DFT-r2SCAN gives LuCaNaH$_6$ (space group P-6, #174) (under 10 GPa) a calculated energy gap of 3.61 eV.
PET-MAD-S 1.6 (machine-learned potential) predicts that Zr$_3$C$_2$P (space group P6$_3$/mmc, #194) has a Voigt–Reuss–Hill shear modulus of 127.5 GPa, a Young's modulus (Voigt–Reuss–Hill average) of 307.4 GPa, a stiffness matrix element C11 of 319.0 GPa, a stiffness matrix element C12 of 87.64 GPa, a stiffness matrix element C13 of 104.2 GPa and a stiffness matrix element C33 of 337.8 GPa.
LDA+U predicts that FeNaO$_6$I (space group P312, #149) (remark: doubtful: it relaxed to a cell whose proportions differ from the given one's by over 8%) has a wavenumber of the lowest-lying optical phonon at the Brillouin zone centre (negative if imaginary) of -472.6 cm⁻¹.
DFT-PBEsol predicts that Zn$_3$Ca$_2$SrBa$_6$ (space group Cmm2, #35) ((001) plane strained biaxially by +3%, remaining dimensions unchanged) (remark: without LO-TO splitting) has a highest-frequency Γ mode without LO–TO splitting of 138 cm⁻¹.
DFT-PBEsol predicts that cubic perovskite TiBaO$_3$ has an atomic volume of 12.6 Å³ per atom. As measured, TiBaO3 (Pm-3m) has a volume of 12.86 Å³/atom (diffraction).
HSE12s predicts that Rh$_2$Ir (space group Immm, #71) has a calculated energy gap of 0.00 eV.
DFT-PBEsol gives Cu$_3$Ti (space group P4/mmm, #123) a wavenumber of the lowest-lying optical phonon at the Brillouin zone centre (negative if imaginary) of 141.6 cm⁻¹.
DFT-r2SCAN gives tetragonal CsN3 (space group I4/mcm) a lattice constant a of 6.571 Å, a c of 8.087 Å, a theoretical density of 3.327 g/cm³ and an average distance from each atom to its closest neighbor of 1.705 Å. As measured, it has a = 6.541, c = 8.091 Å (X-ray diffraction) and a density of 3.5 g/cm³ (approximate).